2H-gallium monophosphide, +1.5% biaxial strain in the (10-10) plane | HSE06 | theoretical smallest direct gap 2.143 eV; vs experiment: GaP (P63mc): band gap 2.19 eV (nanostructure, film, 10 K, photoluminescence excitation)